{"compound": "orthorhombic hafnium titanium vanadium oxide (HfTi2VO8)", "space_group": "Pmmm, No. 47", "method": "CHGNet 0.3.0 (machine-learned potential)", "remark": "without LO-TO splitting", "highest phonon wavenumber at q = 0 (without LO–TO splitting) [cm-1]": 761}
{"compound": "monoclinic Si2GeO6", "space_group": "C2, No. 5", "method": "r2SCAN+rVV10", "remark": "doubtful", "direction-averaged hole mass mh (harmonic mean) [mₑ]": 3.258}
{"compound": "WCoGe", "space_group": "P-62m", "method": "BLYP", "net magnetic moment μ [Bohr magnetons per atom]": 0.28}
{"compound": "GaAl", "space_group": "P-3m1", "system": "+1.2% biaxial strain in the (0001) plane", "method": "GGA-PBE", "electronic DOS in a window of about ±0.2 eV centered on the Fermi energy [states/eV per atom]": 0.395, "half-trace of the in-plane stress tensor (compression negative) [GPa]": 1.518}
{"compound": "tetragonal ordered Cd0.5Zn0.5F2", "space_group": "I41/amd, No. 141", "method": "GGA-PBE", "E_f [eV/atom]": -2.15}
{"compound": "CaPbHf2O6", "space_group": "Amm2", "method": "GGA-PBEsol", "volume per atom [Å3/atom]": 13.4}
{"compound": "monoclinic sodium vanadium aluminum oxide (Na2VAlO4)", "space_group": "C2/m, No. 12", "system": "spins alternating (001) planes", "method": "r²SCAN", "max. atomic spin moment ms [μ_B]": 1.534}
{"compound": "fluorite-type PbF2", "system": "+2.4% biaxial strain in the (001) plane, other dimensions held", "method": "HSE06@PBE", "computed minimum direct band gap [eV]": 5.894, "experiment": "unstrained PbF2 (cubic, Fm-3m): band gap 5.0 eV"}
{"compound": "tetragonal scandium gallium aluminum nitride (ScGaAlN3)", "space_group": "I4mm, No. 107", "system": "+1.5% uniaxial strain along [110]", "method": "GGA-PBE", "average transverse strain [%]": -0.405}
{"compound": "trigonal intermetallic AuAg3In4", "space_group": "P3m1, No. 156", "method": "LDA", "electronic DOS in a window of about ±0.2 eV centered on the Fermi energy [states/eV per atom]": 0.319}
{"compound": "tetragonal copper zinc tin selenide (Cu2ZnSnSe4)", "space_group": "I-42m, No. 121", "method": "GGA-PBEsol", "lattice parameter a [angstrom]": 5.665, "c lattice constant [angstrom]": 11.33, "crystal density [g/cc]": 5.727, "average distance from each atom to its closest neighbor [angstrom]": 2.422, "shortest Zn nearest-neighbour distance [angstrom]": 2.459, "longest center-to-vertex distance in the Zn coordination polyhedron [angstrom]": 2.459, "experiment": "a = 5.696, c = 11.385 Å, density 5.67 g/cm³ (stannite, 298 K)"}
{"compound": "SbTaC2", "system": "atomically thin sheet", "method": "GGA-PBEsol", "remark": "doubtful", "ionization potential (IP) [eV]": 6.17}